CaOs4Sb12 skutterudite
functional: PBEsol, at 300 K with vibrations
volume at 300 K with vibrations by PBEsol: 24.00 Å³ per atom

V12P7 (P-6, #174)
functional: PBEsol, at 300 K with vibrations
volume at 300 K with vibrations by PBEsol: 12.45 Å³ per atom

dysprosium borate (R-3c, #167)
functional: PBEsol, at 300 K with vibrations
volume at 300 K with vibrations by PBEsol: 11.83 Å³ per atom

CaNdAlO4 (I4mm)
functional: PBEsol, at 300 K with vibrations
volume at 300 K with vibrations by PBEsol: 11.80 Å³ per atom

Y4H5 (P-42m, #111)
functional: PBEsol, at 300 K with vibrations
volume at 300 K with vibrations by PBEsol: 15.45 Å³ per atom

Ni3Al7 (Im-3m, #229)
functional: PBEsol, at 300 K with vibrations
volume at 300 K with vibrations by PBEsol: 14.54 Å³ per atom

La4Pb3 (I-43d, #220)
functional: PBEsol, at 300 K with vibrations
volume at 300 K with vibrations by PBEsol: 33.61 Å³ per atom
expt.: volume = 33.81 Å³/atom (diffraction)

Zr3B4 (Immm, #71)
functional: PBEsol, at 300 K with vibrations
volume at 300 K with vibrations by PBEsol: 11.94 Å³ per atom

Ti4C3N (Pm-3m, #221)
functional: PBEsol, at 300 K with vibrations
volume at 300 K with vibrations by PBEsol: 9.83 Å³ per atom

ScNi4H4 (I4/m, #87)
functional: PBEsol, at 300 K with vibrations
volume at 300 K with vibrations by PBEsol: 7.76 Å³ per atom

Zr2HgN (P63/mmc)
functional: PBEsol, at 300 K with vibrations
volume at 300 K with vibrations by PBEsol: 17.00 Å³ per atom

lutetium orthophosphate (Cmcm, #63)
functional: PBEsol, at 300 K with vibrations
volume at 300 K with vibrations by PBEsol: 11.64 Å³ per atom
expt.: LuPO4 (I41/amd): volume = 11.40 Å³/atom (diffraction)

LaRh5Pd2Ga9 (I4mm, #107)
functional: PBEsol, at 300 K with vibrations
volume at 300 K with vibrations by PBEsol: 15.45 Å³ per atom

CsAgTeBr (P4/nmm)
functional: PBEsol, at 300 K with vibrations
volume at 300 K with vibrations by PBEsol: 35.85 Å³ per atom

BaBi2 (P21/m)
functional: PBEsol, at 300 K with vibrations
volume at 300 K with vibrations by PBEsol: 36.46 Å³ per atom

ScHf3B2N3 (P3m1, #156)
functional: PBEsol, at 300 K with vibrations
volume at 300 K with vibrations by PBEsol: 10.89 Å³ per atom

Sc2CSb (P6_3/mmc, #194)
functional: PBEsol, at 300 K with vibrations
volume at 300 K with vibrations by PBEsol: 17.73 Å³ per atom

half-Heusler ZrIrAs
functional: PBEsol, at 300 K with vibrations
volume at 300 K with vibrations by PBEsol: 18.93 Å³ per atom

TmTl7 (Fm-3m, #225)
functional: PBEsol, at 300 K with vibrations
volume at 300 K with vibrations by PBEsol: 27.42 Å³ per atom

Nd2ThN3 (I4/mmm, #139)
functional: PBEsol, at 300 K with vibrations
volume at 300 K with vibrations by PBEsol: 16.85 Å³ per atom

La3Th5P8 (R-3m)
functional: PBEsol, at 300 K with vibrations
volume at 300 K with vibrations by PBEsol: 25.34 Å³ per atom

schiavinatoite (NbBO4)
functional: PBEsol, at 300 K with vibrations
volume at 300 K with vibrations by PBEsol: 8.91 Å³ per atom
expt.: volume = 8.81 Å³/atom (diffraction)

Mg2Ir5B2As (P4/mbm, #127)
functional: PBEsol, at 300 K with vibrations
volume at 300 K with vibrations by PBEsol: 13.08 Å³ per atom

full-Heusler LuNi2Sn
functional: PBEsol, at 300 K with vibrations
volume at 300 K with vibrations by PBEsol: 15.90 Å³ per atom
expt.: volume = 15.97 Å³/atom (diffraction)

AlB2-type zirconium diboride (P6/mmm, #191)
functional: PBEsol, at 300 K with vibrations
volume at 300 K with vibrations by PBEsol: 10.17 Å³ per atom
expt.: volume = 10.18 Å³/atom (diffraction)

La2Yb2Sb3 (I2_13, #199)
functional: PBEsol, at 300 K with vibrations
volume at 300 K with vibrations by PBEsol: 29.98 Å³ per atom

filled skutterudite LaOs4P12 (Im-3)
functional: PBEsol, at 300 K with vibrations
volume at 300 K with vibrations by PBEsol: 15.55 Å³ per atom

NaCl-type praseodymium bismuthide
functional: PBEsol, at 300 K with vibrations
volume at 300 K with vibrations by PBEsol: 34.02 Å³ per atom

Pd2Ga (Pnma, #62)
functional: PBEsol, at 300 K with vibrations
volume at 300 K with vibrations by PBEsol: 14.48 Å³ per atom
expt.: volume = 14.54 Å³/atom (diffraction)

Nd3B2N4 (Immm)
functional: PBEsol, at 300 K with vibrations
volume at 300 K with vibrations by PBEsol: 13.26 Å³ per atom

Tb2CdTl3 (P3m1)
functional: PBEsol, at 300 K with vibrations
volume at 300 K with vibrations by PBEsol: 25.74 Å³ per atom

LaTc2P2 (I4/mmm, #139)
functional: PBEsol, at 300 K with vibrations
volume at 300 K with vibrations by PBEsol: 17.32 Å³ per atom